* MgHf₂Ta₄Rh₄ (R3̄m): DFT-PBE volume 17 Å3/atom
* NiB2S2 (P3m1): DFT-PBE volume 12 Å3/atom
* K₄NaMn₆Sb₆ (I4/mmm): DFT-PBE volume 28 Å3/atom
* N₂IO₆Br (P1): rev-vdW-DF2 volume 18 Å3/atom
* KAgBr₃ (C2/m): r²SCAN+rVV10 volume 30 Å3/atom
* KAl₂F₇ (P4/mmm): DFT-r2SCAN volume 13 Å3/atom
* PdBi (P6₃/mmc): DFT-r2SCAN volume 23 Å3/atom; vs expt.: volume 22.04 Å³/atom (diffraction)
* Ti2GaAl (P4/mmm): DFT-r2SCAN volume 16 Å3/atom